Be2KBO3F2 in R-3c, uniaxial strain ∥ [0001]: +2.4% / r2SCAN meta-GGA / calculated minimum direct band gap 6.840 eV [measured: unstrained Be2KBO3F2 (R32): optical gap = 9.7 eV (7 K, lowest)]
PtHfS2Se2 in Imm2 / DFT (PBE) / calculated minimum direct band gap 0.533 eV